Relaxed structures from a DFT study of interstitial Pt in GaP (F-43m)

They can include metastable forms and reference structures, such as a clean host or a free molecule. Learned potentials proposed many of the starting structures, and made any amorphous part.

A periodic cell (Ga64P64Pt), relaxed in r2SCAN:
129
Lattice="-10.904 0 10.904 0 10.904 10.904 -10.904 10.904 0" pbc="T T T"
Ga -2.724 2.72 0.004
Ga -5.473 5.473 0.014
Ga -2.725 0.014 2.713
Ga -5.453 2.73 2.722
Ga -5.454 8.179 2.726
Ga -10.901 13.626 2.725
P -4.084 4.087 4.082
P -6.809 6.808 4.082
P -9.518 9.522 4.059
P -12.263 12.269 4.08
Ga -2.725 2.726 5.449
Ga -5.446 5.449 5.446
Ga -8.158 8.174 5.441
Ga -10.846 10.919 5.391
Ga -5.455 10.903 5.447
Ga -8.18 13.626 5.444
Ga -5.475 0.024 5.458
Ga -10.934 5.481 5.475
P -6.811 4.087 6.805
P -9.504 6.814 6.806
P -4.088 6.814 6.811
P -6.814 9.542 6.814
P -12.243 9.659 6.766
P -15.006 12.284 6.809
P -9.535 12.27 6.808
P -12.268 14.993 6.81
Pt -13.121 7.605 7.672
Ga -5.456 2.734 8.175
Ga -8.16 5.449 8.169
Ga -2.728 5.45 8.175
Ga -10.763 8.205 8.206
Ga -5.45 8.178 8.174
Ga -13.627 10.938 8.161
Ga -8.171 10.915 8.173
Ga -2.727 10.9 8.174
Ga -10.906 13.63 8.171
Ga -5.462 13.622 8.17
P -9.517 4.061 9.518
P -6.815 6.819 9.539
P -14.98 9.523 9.516
P -4.089 9.54 9.537
P -17.71 12.259 9.534
P -12.269 12.28 9.543
P -6.815 12.269 9.539
P -14.997 14.997 9.54
P -9.54 14.99 9.531
P -12.268 17.718 9.535
P -9.517 9.585 9.575
P -12.194 6.791 9.687
Ga -10.837 5.378 10.931
Ga -5.455 5.454 10.902
Ga -13.617 8.176 10.933
Ga -8.176 8.177 10.909
Ga -2.727 8.177 10.899
Ga -16.338 10.885 10.878
Ga -10.919 10.925 10.918
Ga -5.452 10.903 10.899
Ga -0.001 10.904 10.902
Ga -19.069 13.615 10.896
Ga -13.632 13.634 10.902
Ga -8.181 13.634 10.901
Ga -10.904 16.353 10.893
Ga -8.184 19.083 10.901
P -12.265 4.075 12.274
P -15 6.817 12.275
P -9.532 6.808 12.27
P -17.709 9.537 12.251
P -6.817 9.544 12.262
P -12.267 9.555 12.281
P -20.441 12.264 12.262
P -14.992 12.256 12.252
P -9.54 12.277 12.272
P -4.093 12.269 12.261
P -17.718 14.988 12.26
P -12.262 14.989 12.257
P -6.825 14.995 12.271
P -14.997 17.722 12.262
P -9.539 17.713 12.256
P -12.271 20.447 12.261
Ga -8.177 5.45 13.626
Ga -13.629 5.454 13.625
Ga -10.905 8.176 13.624
Ga -5.464 8.177 13.621
Ga -19.068 10.899 13.61
Ga -13.632 10.908 13.632
Ga -8.181 10.904 13.627
Ga -16.356 13.612 13.609
Ga -10.902 13.639 13.634
Ga -13.628 16.35 13.606
Ga -8.188 16.355 13.634
Ga -10.9 19.077 13.605
P -12.267 6.815 14.989
P -14.995 9.542 14.992
P -9.541 9.536 14.986
P -17.719 12.263 14.984
P -12.262 12.261 14.985
P -6.827 12.28 14.985
P -20.445 14.993 14.989
P -14.977 14.964 14.961
P -9.562 15.014 15.008
P -17.726 17.712 14.98
P -12.265 17.716 14.95
P -15.037 20.492 14.958
Ga -13.665 19.114 16.206
Ga -8.179 8.176 16.349
Ga -13.629 13.606 16.344
Ga -8.189 13.641 16.348
Ga -16.384 16.283 16.285
Ga -10.904 5.452 16.351
Ga -13.631 8.178 16.351
Ga -10.903 10.898 16.35
P -15.142 17.712 17.63
P -12.267 9.538 17.714
P -14.996 12.262 17.717
P -9.539 12.262 17.708
P -12.266 14.949 17.709
P -17.729 14.98 17.711
P -20.445 17.718 17.713
P -17.743 20.463 17.709
Ga -10.904 8.177 19.078
Ga -8.187 10.911 19.079
Ga -10.901 13.609 19.073
Ga -13.663 16.196 19.105
Ga -19.084 16.356 19.075
Ga -16.4 19.083 19.057
P -12.27 12.263 20.442
P -17.735 17.721 20.445
P -20.449 20.446 20.442
P -15.036 14.968 20.481

A periodic cell (Ga64P64Pt), relaxed in r2SCAN with forces of up to 0.13 eV/Å left:
129
Lattice="-10.904 0 10.904 0 10.904 10.904 -10.904 10.904 0" pbc="T T T"
Ga -2.722 0.002 2.723
Ga -5.441 2.726 2.722
Ga -8.145 5.457 2.709
Ga -10.831 8.2 2.656
P -4.085 4.092 4.087
P -6.808 6.823 4.09
P -9.528 9.551 4.081
P -12.265 12.27 4.085
Ga -8.154 2.724 5.444
Ga -2.726 2.726 5.45
Ga -5.447 5.456 5.45
Ga -13.629 8.224 5.43
Ga -8.161 8.201 5.445
Ga -10.903 10.906 5.445
Ga -5.457 0.012 5.452
Ga -10.717 5.511 5.485
Ga -5.46 10.904 5.45
P -6.814 4.098 6.815
P -4.087 6.819 6.813
P -6.812 9.549 6.819
P -12.27 9.559 6.816
P -14.996 12.275 6.816
P -9.538 12.267 6.806
P -12.268 14.995 6.811
P -9.505 6.878 6.864
Ga -10.843 2.668 8.193
Ga -5.455 2.732 8.177
Ga -13.624 5.45 8.205
Ga -8.172 5.454 8.188
Ga -2.726 5.454 8.174
Ga -10.924 8.21 8.2
Ga -5.45 8.181 8.176
Ga -0.003 8.183 8.179
Ga -19.066 10.894 8.171
Ga -13.632 10.911 8.176
Ga -8.182 10.912 8.179
Ga -2.723 10.902 8.187
Ga -10.902 13.631 8.167
Ga -5.477 13.651 8.201
Ga -8.183 16.361 8.177
P -9.533 4.087 9.543
P -6.82 6.825 9.539
P -14.99 9.534 9.53
P -4.094 9.548 9.54
P -17.715 12.265 9.537
P -12.262 12.266 9.53
P -14.997 14.999 9.537
P -9.539 14.991 9.532
P -12.272 17.725 9.538
P -12.267 6.827 9.553
P -9.544 9.56 9.553
P -6.829 12.272 9.554
Ga -10.901 0.001 10.901
Ga -13.626 2.73 10.899
Ga -8.176 2.726 10.9
Ga -16.355 5.458 10.906
Ga -10.905 5.453 10.901
Ga -5.471 5.453 10.89
Ga -19.06 8.18 10.878
Ga -13.631 8.183 10.908
Ga -8.185 8.184 10.906
Ga -2.724 8.195 10.895
Ga -16.351 10.893 10.889
Ga -10.904 10.924 10.919
Ga -5.455 10.912 10.907
Ga -13.628 13.623 10.878
Ga -8.192 13.635 10.916
Ga -10.899 16.357 10.88
P -14.976 12.248 12.243
P -12.274 14.998 12.217
P -9.507 17.704 12.231
P -15.054 17.774 12.228
P -12.265 4.09 12.265
P -14.994 6.821 12.271
P -9.539 6.81 12.264
P -17.715 9.541 12.26
P -12.262 9.538 12.264
P -6.834 9.562 12.264
P -20.441 12.268 12.262
P -9.573 12.306 12.295
P -4.08 12.268 12.262
P -17.724 14.99 12.259
P -6.802 14.99 12.26
P -12.259 20.452 12.257
Ga -13.69 16.393 13.462
Ga -10.9 2.726 13.625
Ga -13.628 5.455 13.626
Ga -8.176 5.453 13.629
Ga -16.353 8.186 13.631
Ga -10.902 8.174 13.626
Ga -5.483 8.209 13.641
Ga -19.076 10.908 13.624
Ga -13.624 10.891 13.623
Ga -8.198 10.926 13.627
Ga -16.37 13.58 13.575
Ga -10.945 13.687 13.669
P -12.257 17.877 14.914
P -12.266 6.815 14.992
P -14.992 9.546 14.996
P -9.539 9.538 14.986
P -12.268 12.235 14.994
P -17.721 12.262 14.988
P -6.808 12.268 14.984
P -20.444 14.994 14.99
P -15.108 14.968 14.954
P -9.483 15.003 14.986
P -17.734 17.732 14.993
P -15.01 20.47 14.986
Pt -12.98 15.806 15.763
Ga -10.898 10.889 16.35
Ga -16.382 16.357 16.348
Ga -10.902 5.454 16.355
Ga -13.628 8.18 16.354
Ga -8.184 8.183 16.357
Ga -13.664 13.494 16.397
Ga -19.08 13.634 16.352
P -12.269 9.544 17.719
P -9.513 12.246 17.697
P -17.732 14.999 17.725
P -20.45 17.725 17.721
P -14.969 17.708 17.695
P -17.708 20.438 17.715
P -15.038 12.247 17.764
P -12.236 14.949 17.852
Ga -16.331 19.066 19.056
P -12.259 12.261 20.449
P -17.703 17.719 20.428
P -20.44 20.447 20.438
P -15.001 14.998 20.457

A periodic cell (Ga27P27Pt), relaxed in r2SCAN with forces of up to 0.28 eV/Å left:
55
Lattice="-8.178 0 8.178 0 8.178 8.178 -8.178 8.178 0" pbc="T T T"
Ga -2.71 0.044 2.722
Ga -5.402 2.787 2.713
Ga -8.134 5.578 2.759
P -4.06 4.13 4.104
P -6.76 6.864 4.123
P -9.523 9.565 4.097
Ga -5.493 0.083 5.409
Ga -2.708 2.76 5.45
Ga -8.18 2.794 5.504
Ga -5.417 5.483 5.477
Ga -11 5.553 5.462
Ga -8.172 8.194 5.459
P -6.784 4.132 6.841
P -9.559 6.836 6.8
P -4.05 6.835 6.843
P -6.789 9.54 6.811
P -12.296 9.591 6.783
P -9.528 12.299 6.809
Ga -13.635 5.547 8.108
Ga -10.989 8.169 8.093
Ga -8.169 10.899 8.101
Ga -8.172 0.051 8.188
Ga -10.907 2.775 8.168
Ga -5.443 2.767 8.195
Ga -8.186 5.486 8.168
Ga -5.428 8.2 8.189
Ga -10.867 13.648 8.21
P -9.598 9.436 9.44
P -9.536 4.117 9.538
P -12.28 6.839 9.527
P -6.812 6.839 9.526
P -4.067 9.573 9.536
P -6.707 12.353 9.508
P -14.972 9.571 9.555
P -12.275 12.313 9.553
P -9.519 15.038 9.552
Pt -8.58 11.245 10.607
Ga -8.174 2.754 10.902
Ga -10.904 5.486 10.889
Ga -5.472 5.488 10.897
Ga -13.604 8.213 10.911
Ga -8.204 8.181 10.87
Ga -10.999 10.926 10.925
P -6.855 9.622 12.223
P -12.306 15.066 12.24
P -9.548 6.838 12.265
P -12.259 9.556 12.3
P -14.992 12.292 12.268
P -9.53 12.421 12.426
Ga -8.184 5.483 13.616
Ga -10.881 8.204 13.649
Ga -13.636 10.929 13.633
P -9.535 9.578 15.009
P -12.288 12.304 14.985
P -15.015 15.062 14.956

A periodic cell (Ga27P27Pt), relaxed in r2SCAN with forces of up to 0.23 eV/Å left:
55
Lattice="-8.178 0 8.178 0 8.178 8.178 -8.178 8.178 0" pbc="T T T"
Ga -2.664 2.666 0.017
Ga -5.44 5.432 0.032
Ga -5.441 2.721 2.728
Ga -0.01 2.674 2.675
Ga -8.153 5.445 2.72
Ga -10.827 8.184 2.657
Ga -5.452 8.169 2.732
P -4.086 4.088 4.09
P -6.819 6.812 4.098
P -9.537 9.53 4.084
Ga -5.446 0.038 5.424
Ga -8.166 2.73 5.449
Ga -2.727 2.721 5.445
Ga -0.025 5.45 5.438
Ga -10.72 5.511 5.476
Ga -5.452 5.451 5.452
Ga -8.173 8.19 5.451
Ga -2.733 8.176 5.455
Ga -5.489 10.791 5.489
P -6.822 4.097 6.821
P -4.094 6.812 6.819
P -12.274 9.548 6.813
P -9.551 12.261 6.808
P -9.514 6.87 6.869
P -6.858 9.531 6.86
Ga -5.452 2.729 8.166
Ga -2.722 5.449 8.161
Ga -8.186 5.45 8.189
Ga -10.93 8.206 8.203
Ga -5.446 8.187 8.178
Ga -8.211 10.925 8.206
P -9.541 4.071 9.545
P -6.866 6.86 9.519
P -14.978 9.515 9.518
P -4.076 9.526 9.546
P -12.271 12.274 9.507
P -9.502 14.963 9.509
P -12.27 6.815 9.552
P -9.579 9.57 9.574
P -6.812 12.253 9.552
Ga -5.493 5.487 10.762
Ga -10.903 5.451 10.9
Ga -8.211 8.203 10.92
Ga -10.942 10.95 10.941
P -15.099 12.251 12.214
P -12.266 15.144 12.176
P -9.56 6.819 12.27
P -12.278 9.518 12.276
P -6.825 9.553 12.262
P -9.497 12.273 12.265
Pt -13.016 13.141 13.112
P -9.511 9.515 14.979
P -14.959 14.967 14.968
P -12.229 12.21 15.128
Ga -16.316 16.326 16.318

A periodic cell (Ga27P27Pt, charge +2), relaxed in HSE06:
55
Lattice="-8.178 0 8.178 0 8.178 8.178 -8.178 8.178 0" pbc="T T T"
Ga -5.46 5.464 0.034
Ga -8.173 8.17 0.002
Ga -2.708 2.679 0.062
Ga -5.422 2.682 2.774
Ga -2.724 5.46 2.765
Ga -10.895 8.13 2.767
P -6.657 6.714 4.007
P -4.065 4.061 4.1
P -9.585 9.591 4.068
Pt -8.67 6.062 5.02
Ga -8.156 8.421 5.415
Ga -8.149 2.661 5.516
Ga -5.38 5.4 5.493
Ga -2.715 8.162 5.476
Ga -10.909 10.926 5.49
Ga -5.474 10.899 5.461
Ga -8.178 13.631 5.478
P -6.821 4.088 6.837
P -4.078 6.806 6.833
P -12.298 9.559 6.814
P -9.536 12.266 6.832
P -6.783 9.51 6.875
P -9.672 6.682 7.02
Ga -5.455 2.746 8.196
Ga -5.433 8.123 8.226
Ga -10.932 8.312 8.221
Ga -8.2 10.898 8.178
Ga -10.909 13.617 8.181
Ga -8.168 5.389 8.284
P -15.018 9.564 9.536
P -6.777 12.174 9.536
P -9.557 14.997 9.517
P -9.569 4.063 9.599
P -12.265 6.819 9.565
P -6.829 6.804 9.578
P -4.079 9.492 9.582
P -9.515 9.562 9.598
P -12.278 12.282 9.558
Ga -8.1 13.66 10.72
Ga -8.171 2.752 10.921
Ga -8.181 8.162 10.945
Ga -13.596 8.321 10.885
Ga -10.926 10.934 10.896
Ga -13.657 13.616 10.925
P -9.539 6.806 12.297
P -6.814 9.525 12.287
P -12.233 9.569 12.317
P -9.509 12.207 12.338
P -15.003 12.262 12.3
P -12.323 14.992 12.281
Ga -11.128 13.633 13.727
Ga -13.658 16.35 13.659
P -9.551 9.518 15.027
P -14.991 14.977 15.021
P -12.314 12.175 15.081

A periodic cell (Ga27P27Pt, charge +1, net moment 1 μB), relaxed in HSE06 with forces of up to 0.13 eV/Å left:
55
Lattice="-8.178 0 8.178 0 8.178 8.178 -8.178 8.178 0" pbc="T T T"
Ga -5.485 5.444 0.045
Ga -2.635 0.025 2.62
Ga -2.743 5.437 2.727
Ga -5.462 8.141 2.713
P -4.101 4.077 4.084
P -6.825 6.799 4.086
P -9.532 9.537 4.077
Ga -5.47 0.038 5.447
Ga -2.739 2.717 5.433
Ga -5.461 5.441 5.442
Ga -10.719 5.572 5.358
Ga -2.739 8.146 5.444
Ga -8.194 8.156 5.434
Ga -0.054 5.442 5.457
Ga -5.533 10.688 5.46
P -6.819 4.079 6.803
P -4.104 6.799 6.808
P -12.272 9.543 6.804
P -9.569 12.245 6.81
P -9.54 6.841 6.867
P -6.886 9.478 6.876
Ga -10.834 2.665 8.18
Ga -5.466 2.71 8.151
Ga -8.183 5.42 8.167
Ga -2.74 5.437 8.151
Ga -10.946 8.196 8.198
Ga -5.45 8.15 8.184
Ga -8.223 10.912 8.2
P -9.554 4.082 9.535
P -12.273 6.794 9.541
P -6.884 6.838 9.526
P -14.98 9.5 9.51
P -4.092 9.533 9.524
P -12.276 12.245 9.499
P -9.514 14.948 9.498
P -9.583 9.553 9.561
P -6.831 12.239 9.551
Ga -5.434 5.512 10.735
Ga -8.186 2.676 10.817
Ga -8.221 8.194 10.922
Ga -10.953 10.918 10.931
Ga -5.452 10.894 10.902
Ga -8.165 13.614 10.894
P -9.512 12.246 12.249
P -12.264 15.122 12.204
P -9.561 6.798 12.259
P -12.283 9.483 12.258
P -6.828 9.542 12.253
P -15.108 12.208 12.275
Pt -13.066 13.07 13.142
Ga -8.169 10.892 13.625
P -9.529 9.504 14.96
P -14.985 14.963 14.967
P -12.328 12.166 15.129
Ga -16.338 16.326 16.314

A periodic cell (Ga27P27Pt), relaxed in HSE06:
55
Lattice="-8.178 0 8.178 0 8.178 8.178 -8.178 8.178 0" pbc="T T T"
Ga -2.66 2.645 0.026
Ga -5.423 5.446 0.036
Ga -5.439 2.72 2.728
Ga -8.158 5.442 2.727
Ga -5.446 8.163 2.732
Ga -8.188 10.826 2.675
P -4.086 4.091 4.087
P -6.809 6.808 4.095
P -9.542 9.522 4.087
Ga -5.445 0.028 5.439
Ga -2.726 2.723 5.441
Ga -0.031 5.455 5.426
Ga -8.173 8.178 5.446
Ga -8.169 2.729 5.453
Ga -5.452 5.445 5.457
Ga -10.77 5.496 5.495
Ga -2.73 8.162 5.452
Ga -5.491 10.736 5.5
P -6.822 4.095 6.825
P -4.095 6.811 6.818
P -12.265 9.551 6.812
P -9.546 12.265 6.801
P -9.517 6.874 6.86
P -6.868 9.522 6.868
Ga -5.449 2.727 8.167
Ga -8.192 5.448 8.187
Ga -2.723 5.444 8.161
Ga -10.921 8.211 8.207
Ga -5.445 8.184 8.18
Ga -8.205 10.938 8.206
P -9.531 4.062 9.546
P -6.864 6.872 9.509
P -14.971 9.507 9.515
P -12.274 12.278 9.515
P -9.509 14.963 9.515
P -12.257 6.821 9.561
P -4.075 9.52 9.553
P -9.573 9.583 9.572
P -6.8 12.263 9.552
Ga -5.496 5.499 10.771
Ga -10.894 5.441 10.899
Ga -8.205 8.211 10.916
Ga -10.949 10.949 10.947
Ga -10.849 16.34 10.86
P -15.135 12.286 12.16
P -12.256 15.085 12.226
P -9.557 6.825 12.26
P -12.273 9.505 12.278
P -6.818 9.554 12.266
P -9.515 12.276 12.274
Pt -13.137 13.023 13.166
P -9.511 9.506 14.977
P -14.962 14.962 14.97
P -12.158 12.265 15.153
Ga -16.318 16.317 16.322

A periodic cell (Ga27P27Pt, charge +4), relaxed in HSE06:
55
Lattice="-8.178 0 8.178 0 8.178 8.178 -8.178 8.178 0" pbc="T T T"
Ga -0.091 0.085 0.035
Ga -2.711 2.703 0.016
Ga -5.363 5.388 0.126
Ga -2.688 0.088 2.628
Ga -0.093 2.694 2.637
Ga -5.432 2.755 2.732
Ga -2.756 5.427 2.737
Ga -8.144 5.449 2.765
Ga -5.449 8.151 2.766
P -4.091 4.08 4.11
P -6.8 6.799 4.11
P -9.531 9.521 4.136
Ga -5.429 0.263 5.427
Ga -2.741 2.733 5.44
Ga -0.267 5.436 5.419
Ga -8.173 2.757 5.474
Ga -10.792 5.396 5.539
Ga -5.449 5.444 5.459
Ga -8.146 8.152 5.461
Ga -2.751 8.16 5.474
Ga -5.373 10.789 5.537
P -6.799 4.083 6.816
P -9.504 6.823 6.842
P -4.091 6.79 6.815
P -6.821 9.503 6.839
P -12.208 9.54 6.892
P -9.541 12.205 6.875
Ga -5.476 2.741 8.177
Ga -8.172 5.427 8.155
Ga -2.744 5.466 8.169
Ga -10.86 8.145 8.224
Ga -5.436 8.16 8.156
Ga -8.131 10.875 8.217
P -9.56 4.106 9.527
P -6.862 6.841 9.49
P -4.124 9.541 9.529
P -12.242 6.826 9.581
P -14.952 9.518 9.558
P -9.528 9.536 9.563
P -12.215 12.211 9.55
P -6.817 12.255 9.57
P -9.532 14.933 9.551
Ga -5.47 5.461 10.662
Ga -8.168 8.179 10.914
Ga -10.871 10.882 10.957
P -9.596 6.843 12.217
P -6.846 9.594 12.236
P -12.246 9.504 12.265
P -14.924 12.116 12.336
P -9.515 12.259 12.271
P -12.144 14.938 12.341
Pt -14.135 14.117 13.165
P -9.552 9.54 14.958
P -12.244 12.241 15.016
P -14.92 14.93 15.142

A periodic cell (Ga27P27Pt, charge +3, net moment 1 μB), relaxed in HSE06:
55
Lattice="-8.178 0 8.178 0 8.178 8.178 -8.178 8.178 0" pbc="T T T"
Ga -0.071 0.109 0.038
Ga -2.718 2.722 0.01
Ga -5.396 5.394 0.105
Ga -2.684 0.111 2.65
Ga -5.436 2.748 2.737
Ga -0.059 2.718 2.666
Ga -2.745 5.432 2.736
Ga -8.152 5.449 2.76
Ga -5.448 8.152 2.757
P -4.088 4.083 4.105
P -6.799 6.798 4.108
P -9.521 9.536 4.129
Ga -5.442 0.223 5.437
Ga -2.743 2.725 5.442
Ga -8.17 2.747 5.473
Ga -10.805 5.399 5.514
Ga -5.448 5.441 5.46
Ga -0.239 5.475 5.499
Ga -8.152 8.15 5.459
Ga -2.751 8.164 5.47
Ga -5.388 10.802 5.526
P -6.804 4.083 6.82
P -9.51 6.813 6.835
P -4.088 6.79 6.819
P -6.82 9.504 6.836
P -12.216 9.519 6.875
P -9.556 12.19 6.876
Ga -5.469 2.726 8.167
Ga -8.171 5.432 8.164
Ga -2.734 5.462 8.179
Ga -10.867 8.134 8.22
Ga -5.436 8.162 8.159
Ga -8.135 10.87 8.22
P -9.552 4.101 9.534
P -6.842 6.833 9.498
P -4.119 9.551 9.525
P -12.216 12.191 9.536
P -12.254 6.812 9.575
P -14.958 9.533 9.565
P -9.527 9.523 9.56
P -6.819 12.25 9.577
P -9.53 14.955 9.552
Ga -5.4 5.49 10.675
Ga -8.169 8.161 10.918
Ga -10.868 10.871 10.951
P -9.589 6.832 12.244
P -6.844 9.576 12.24
P -12.253 9.509 12.268
P -14.943 12.125 12.328
P -9.512 12.249 12.271
P -12.127 14.935 12.281
Pt -14.13 14.11 13.144
P -9.56 9.549 14.965
P -12.254 12.252 15.008
P -14.988 14.924 15.142

A periodic cell (Ga27P27Pt, charge +2, net moment 2 μB), relaxed in HSE06:
55
Lattice="-8.178 0 8.178 0 8.178 8.178 -8.178 8.178 0" pbc="T T T"
Ga -5.467 5.462 0.017
Ga -2.691 2.7 0.054
Ga -5.425 2.699 2.786
Ga -2.719 5.455 2.766
Ga -10.887 8.162 2.771
Ga -8.175 10.928 2.753
P -4.075 4.084 4.113
P -6.69 6.811 4.141
P -9.559 9.58 4.096
Pt -8.699 5.944 4.981
Ga -8.144 2.646 5.515
Ga -5.376 5.424 5.521
Ga -2.717 8.164 5.472
Ga -8.157 8.387 5.487
Ga -10.903 10.927 5.482
Ga -5.46 10.906 5.464
Ga -8.184 13.624 5.474
P -6.822 4.092 6.833
P -12.296 9.561 6.804
P -9.534 12.262 6.841
P -4.065 6.821 6.856
P -6.759 9.55 6.903
P -9.509 6.818 6.982
Ga -5.469 2.73 8.19
Ga -5.416 8.149 8.242
Ga -10.995 8.256 8.215
Ga -8.196 10.907 8.201
Ga -10.902 13.617 8.185
Ga -8.175 16.342 8.179
Ga -8.134 5.421 8.285
P -15.032 9.558 9.54
P -12.296 12.283 9.54
P -9.567 15.009 9.526
P -9.547 4.087 9.586
P -12.274 6.791 9.564
P -6.804 6.823 9.594
P -9.536 9.528 9.563
P -4.067 9.53 9.588
P -6.77 12.214 9.559
Ga -8.179 13.614 10.728
Ga -13.623 8.253 10.843
Ga -10.993 10.874 10.844
Ga -8.187 8.166 10.943
Ga -13.653 13.618 10.932
P -9.539 6.808 12.296
P -12.276 9.529 12.302
P -6.809 9.518 12.287
P -9.529 12.115 12.29
P -14.995 12.264 12.301
P -12.312 15.008 12.268
Ga -11.115 13.61 13.652
Ga -13.657 16.346 13.659
P -9.549 9.514 15.026
P -14.999 14.976 15.01
P -12.278 12.215 15.067

A periodic cell (Ga27P27Pt, charge +2), relaxed in HSE06 with forces of up to 0.13 eV/Å left:
55
Lattice="-8.178 0 8.178 0 8.178 8.178 -8.178 8.178 0" pbc="T T T"
Ga -5.453 5.46 0.032
Ga -8.172 8.174 0.002
Ga -2.704 2.679 0.064
Ga -8.031 5.539 2.514
Ga -8.179 10.924 2.749
Ga -5.423 2.684 2.781
Ga -2.72 5.459 2.762
Ga -10.894 8.137 2.764
P -6.671 6.747 4.02
P -4.067 4.07 4.101
P -9.576 9.569 4.079
Pt -8.717 5.963 4.951
Ga -8.182 8.36 5.434
Ga -8.136 2.651 5.529
Ga -5.391 5.409 5.485
Ga -13.658 8.174 5.486
Ga -2.718 8.159 5.478
Ga -10.907 10.922 5.481
Ga -5.477 10.89 5.465
Ga -8.178 13.626 5.478
P -6.821 4.096 6.841
P -4.079 6.799 6.836
P -12.294 9.564 6.815
P -9.534 12.258 6.834
P -6.796 9.496 6.864
P -9.65 6.73 6.988
Ga -5.457 2.751 8.197
Ga -5.437 8.124 8.223
Ga -10.941 8.32 8.232
Ga -8.195 10.891 8.179
Ga -10.899 13.618 8.183
Ga -8.176 5.409 8.269
P -15.02 9.568 9.539
P -6.773 12.175 9.535
P -9.549 15.002 9.519
P -9.56 4.07 9.591
P -12.264 6.814 9.568
P -6.824 6.799 9.58
P -4.086 9.496 9.58
P -9.522 9.566 9.601
P -12.281 12.291 9.555
Ga -8.181 8.159 10.941
Ga -13.589 8.329 10.878
Ga -10.934 10.942 10.893
Ga -13.652 13.619 10.937
P -9.538 6.807 12.299
P -6.815 9.518 12.29
P -12.233 9.569 12.314
P -15 12.255 12.301
P -12.318 15.003 12.287
P -9.514 12.163 12.352
Ga -11.15 13.69 13.787
P -9.548 9.516 15.027
P -14.993 14.974 15.023
P -12.308 12.172 15.076

A periodic cell (Ga27P27Pt, charge +2), relaxed in DD-RSH-CAM:
55
Lattice="-8.178 0 8.178 0 8.178 8.178 -8.178 8.178 0" pbc="T T T"
Ga -5.459 5.464 0.035
Ga -2.707 2.678 0.064
Ga -5.421 2.682 2.776
Ga -2.724 5.462 2.765
Ga -10.894 8.127 2.768
P -6.661 6.724 4.01
P -4.065 4.064 4.099
P -9.585 9.587 4.07
Pt -8.666 6.054 5.023
Ga -8.155 8.413 5.418
Ga -8.152 2.664 5.513
Ga -5.383 5.403 5.493
Ga -2.715 8.162 5.476
Ga -10.909 10.926 5.49
Ga -5.475 10.897 5.463
Ga -8.178 13.631 5.478
P -6.821 4.088 6.835
P -4.077 6.806 6.833
P -12.3 9.56 6.811
P -9.535 12.266 6.832
P -6.782 9.507 6.879
P -9.667 6.694 7.014
Ga -5.456 2.745 8.195
Ga -5.431 8.12 8.228
Ga -10.93 8.317 8.22
Ga -8.2 10.897 8.177
Ga -10.909 13.617 8.181
Ga -8.175 16.347 8.179
Ga -8.168 5.392 8.279
P -15.021 9.564 9.534
P -6.774 12.172 9.535
P -9.556 14.995 9.518
P -9.569 4.066 9.598
P -12.264 6.822 9.565
P -6.829 6.804 9.579
P -4.078 9.491 9.583
P -9.514 9.563 9.6
P -12.28 12.283 9.556
Ga -8.101 13.655 10.725
Ga -8.173 2.751 10.922
Ga -8.181 8.161 10.945
Ga -13.597 8.324 10.886
Ga -10.928 10.934 10.894
Ga -13.657 13.615 10.925
P -9.539 6.806 12.298
P -6.815 9.526 12.287
P -12.231 9.57 12.318
P -9.515 12.205 12.33
P -15.003 12.262 12.301
P -12.322 14.99 12.282
Ga -11.122 13.629 13.725
Ga -13.659 16.349 13.657
P -9.552 9.52 15.026
P -14.991 14.977 15.022
P -12.314 12.173 15.083

A periodic cell (Ga27P27Pt, charge +1, net moment 1 μB), relaxed in DD-RSH-CAM:
55
Lattice="-8.178 0 8.178 0 8.178 8.178 -8.178 8.178 0" pbc="T T T"
Ga -5.48 5.442 0.04
Ga -2.635 0.023 2.62
Ga -2.743 5.436 2.727
Ga -5.462 8.14 2.714
P -4.101 4.078 4.084
P -6.826 6.799 4.086
P -9.532 9.537 4.077
Ga -5.468 0.035 5.446
Ga -2.739 2.717 5.432
Ga -5.46 5.441 5.442
Ga -10.724 5.571 5.364
Ga -2.74 8.146 5.444
Ga -8.195 8.155 5.435
Ga -0.051 5.441 5.453
Ga -5.533 10.693 5.462
P -6.819 4.08 6.803
P -4.105 6.799 6.808
P -12.272 9.543 6.803
P -9.568 12.246 6.809
P -9.54 6.842 6.872
P -6.888 9.478 6.878
Ga -10.831 2.664 8.18
Ga -5.467 2.709 8.151
Ga -8.183 5.418 8.168
Ga -2.741 5.435 8.151
Ga -10.947 8.198 8.2
Ga -5.449 8.151 8.185
Ga -8.224 10.913 8.201
P -9.555 4.083 9.536
P -12.273 6.794 9.54
P -6.889 6.841 9.524
P -14.98 9.498 9.509
P -4.092 9.534 9.524
P -12.279 12.246 9.501
P -6.829 12.24 9.55
P -9.514 14.946 9.498
P -9.585 9.556 9.563
Ga -5.44 5.513 10.737
Ga -8.187 2.675 10.815
Ga -8.222 8.196 10.923
Ga -10.956 10.92 10.933
Ga -5.451 10.894 10.902
Ga -8.165 13.612 10.896
P -12.261 15.118 12.201
P -9.561 6.798 12.259
P -12.284 9.485 12.259
P -6.827 9.542 12.253
P -15.106 12.207 12.266
P -9.515 12.245 12.253
Pt -13.072 13.075 13.144
Ga -8.168 10.892 13.626
P -9.528 9.502 14.958
P -14.984 14.963 14.966
P -12.316 12.167 15.123
Ga -16.338 16.324 16.314
